Computed values

| Formula | Space group | System | Theory | Remark | Result | observed |
|---|---|---|---|---|---|---|
| Cd3SSe2 | P-3m1 | - | CHGNet 0.3.0 (machine-learned potential) | without LO-TO splitting | maximum zone-center phonon frequency (no LO-TO splitting) 122 cm⁻¹ | - |
| L11 PtAg | R-3m | - | MS2 | - | density of states within about 0.2 eV of the Fermi energy 0.410 states/eV per atom; mean Fermi speed 8.255 10⁵ m/s | - |
| In2AlBi3 | P3m1 | - | r²SCAN | - | volume per atom 36.4 Å³/atom | - |
| GeO2 | C2/c | -0.5% biaxial strain in the (001) plane | PBEsol+D3(BJ) | - | calculated minimum direct energy gap 3.554 eV | unstrained GeO2 (rutile, P42/mnm): band gap 4.68 eV (10 K, optical absorption) |
| InGaSe2 | R3m | - | PBE+D3 | - | bulk modulus B 28 GPa | - |
| cubic CsCaBr3 | - | - | HSE06@PBE | - | calculated band gap Eg 5.57 eV | - |
| face-centered cubic Mg | - | - | PET-OMat-S (machine-learned potential) | - | Voigt–Reuss–Hill shear modulus 12.10 GPa; Young's modulus E in the Hill approximation 31.65 GPa; energy difference ΔE with respect to the P63/mmc phase 5.82 meV/atom; Voigt-Reuss-Hill Poisson ratio ν_VRH 0.308; longitudinal acoustic velocity (polycrystalline average) 4.972 km s⁻¹; transverse elastic wave velocity in the polycrystal 2.617 km s⁻¹ | Mg (P63/mmc): shear modulus 17 GPa (298 K, annealed), Young's modulus 44.1 GPa (293 K, 99+% purity), Poisson's ratio 0.29 (polycrystal, 295 K), longitudinal speed of sound 5.74 km/s; Mg (phase not stated): transverse speed of sound 3.05 km/s (polycrystal, drawn and annealed) |
| GeS | F-43m | - | MACE-MPA-0 (machine-learned potential) | doubtful: it includes the strain energy of another functional's geometry | heat of formation 0.06 eV per atom | GeS (Pnma): formation enthalpy -69 kJ/mol (298 K) |
| LaAs2AlO6 | R3 | at 7.5 GPa | PBEsol | - | cell length a 5.621 Å; c-axis lattice parameter 13.14 Å; ρ 5.705 g/cm^3; avg. NN distance rNN 1.917 Å | - |
| Zr2GeSiTe8 | Pmmm | - | PBEsol | - | heat of formation -0.22 eV per atom | - |
| KBa4Fe10As10 | I4/m | - | PBE | - | total magnetic moment per atom 0.00 Bohr magnetons per atom | - |
| Cs2HfZrBr6 | P-3m1 | - | PET-OMat-S (machine-learned potential) | - | heat of formation -1.47 eV per atom | - |
| GeSiO4 | I-4 | -3% uniaxial strain along [100] | PBE | - | c-axis lattice parameter 7.610 Å; ρ 2.941 g/cm^3; avg. NN distance rNN 1.656 Å; minimum distance from Ge to its nearest neighbors 1.754 Å; maximum distance from Ge to its first-shell neighbors 1.757 Å; average Poisson strain 0.150 % | - |
| Ga2Al2N3As | P3m1 | -2% uniaxial strain along [11-20] | r²SCAN+rVV10 | - | density of states within about 0.2 eV of the Fermi energy 0.152 states/eV per atom | - |
| TaSi2C3 | P3m1 | - | rev-vdW-DF2 | - | density of states within about 0.2 eV of the Fermi energy 0.330 states/eV per atom | - |
| CaZn2PSb | P3m1 | - | PET-MAD-S 1.6 (machine-learned potential) | - | volume per atom 22.1 Å³/atom | - |
| ε-HFeO2 | Pmn21 | - | LDA | - | total magnetic moment per atom 0.79 Bohr magnetons per atom | - |
| NaZnAs | P4/nmm | +1.5% biaxial strain in the (001) plane | SevenNet-l3i5 (machine-learned potential) | - | volume per atom 21.2 Å³/atom | - |
| Ba3ZnP2S | P4/mmm | - | PBE | - | heat of formation -1.22 eV per atom | - |
| TaHfCN | R3m | on the lattice of TaNbCN | PBEsol | - | avg. NN distance rNN 2.195 Å; mean distance d_avg of the 6 nearest atoms from the Hf site 2.230 Å | - |
| Cs2NaYCl6 | I4/mmm | - | r²SCAN | - | cell length a 7.583 Å; c-axis lattice parameter 10.73 Å; ρ 3.178 g/cm^3; avg. NN distance rNN 2.871 Å | - |
| Co2Pt2VGe | P-6m2 | - | MACE-MPA-0 (machine-learned potential) | - | heat of formation -0.16 eV per atom | - |
| CaPbTi2O6 | P4mm | - | PBEsol | doubtful: it includes the strain energy of another functional's geometry | heat of formation -2.75 eV per atom | - |
| CaF2-type CoSi2 | - | +1% biaxial strain in the (001) plane | PBEsol | - | volume per atom 12.7 Å³/atom | unstrained CoSi2 (Fm-3m): volume 12.87 Å³/atom (diffraction) |
| GaAl3O6 | R3 | - | PBE+D3 | - | orientationally averaged effective hole mass (harmonic average) 1.821 m_e | - |
| TaNb2CN2 | P3m1 | - | PBE | - | heat of formation -0.89 eV per atom | - |
| CuPt-ordered In2PAs | - | - | PBE+D3(BJ) | - | volume per atom 27.5 Å³/atom | - |
| rhombohedral LiNbO3 | R3c | at 6 GPa | PBEsol | - | minimum optical phonon frequency ω_min at the Γ point (imaginary modes negative) 160.1 cm⁻¹ | - |
| CaHgGeSe3 | P-6 | - | MACE-MPA-0 (machine-learned potential) | - | Voigt–Reuss–Hill shear modulus 3.14 GPa; Young's modulus E in the Hill approximation 8.96 GPa; second-order elastic constant C11 27.06 GPa; second-order elastic constant C12 25.41 GPa; second-order elastic constant C13 13.15 GPa; second-order elastic constant C33 33.29 GPa | - |
| Sc2Ge2Te5 | P-3m1 | - | PET-MAD-S 1.6 (machine-learned potential) | doubtful: it includes the strain energy of another functional's geometry | heat of formation -0.77 eV per atom | - |
| ScCu2InO4 | P2/m | - | PBEsol | without LO-TO splitting | maximum zone-center phonon frequency (no LO-TO splitting) 671 cm⁻¹ | - |
| cubic AlN | F-43m | +1.5% uniaxial strain along [111], other dimensions held | PBE+D4 | without LO-TO splitting | maximum zone-center phonon frequency (no LO-TO splitting) 648 cm⁻¹ | AlN (F-43m): highest zone-centre phonon 646 cm⁻¹ (film, infrared spectroscopic ellipsometry) |